First-principles data

formula & space group & case & theory & remark & result & experimental value \\
\hline
AlGeNTi & No. 187 & -3% (0001) biaxial strain, out-of-plane dimension fixed & rev-vdW-DF2 & - & mean distance to the nearest neighbour 2.360 Å; shortest distance from Al to its first shell of neighbours 2.791 Å; longest distance from Al to its first shell of neighbours 2.977 Å & - \\
Mg$_2$O$_8$Ti$_3$ & No. 186 & - & PBE0 & - & calculated band gap 5.01 eV & - \\
gallia (Ga$_2$O$_3$) & No. 148 & at the lattice parameters of Al$_2$O$_3$ & CHGNet 0.3.0 (machine-learned potential) & - & elastic constant C44 76.36 GPa; Poisson's ratio (Hill average) 0.372; longitudinal speed of sound in a polycrystal 7.857 km/s; transverse speed of sound in a polycrystal 3.549 km/s; elastic Debye temperature 568.4 K & unstrained Ga2O3 (C2/m): Poisson's ratio = 0.31 (single crystal, resonant ultrasound spectroscopy), Debye temperature = 738 K \\
AgAu$_3$O$_8$ & No. 38 & - & SevenNet-0 (machine-learned potential) & doubtful: it includes the strain energy of another functional's geometry & formation energy 0.28 eV/atom & - \\
Al$_2$O$_6$SiSn & No. 187 & pressure: 3 GPa & PET-OMat-S (machine-learned potential) & - & volume 11.3 Å³/atom & - \\
K$_2$NiO$_2$ & No. 139 & biaxially strained by -1% in the (001) plane & PBE+U & - & largest spin moment on one atom 1.593 μB & - \\
Ge$_3$In$_4$O$_{14}$Si & No. 166 & [1$\bar{1}$00] axis strained by -3%, remaining dimensions unchanged & DFT-r2SCAN & - & calculated band gap 2.02 eV & - \\
caesium selenide (Cs$_2$Se) & No. 194 & - & DFT-PBE & - & lattice constant a 6.067 Å; lattice constant c 8.210 Å; density 4.376 g/cm³; mean distance to the nearest neighbour 3.688 Å; shortest distance from Cs to another atom 3.503 Å & Cs2Se (phase not stated): density = 4.39 g/cm³ (pycnometric) \\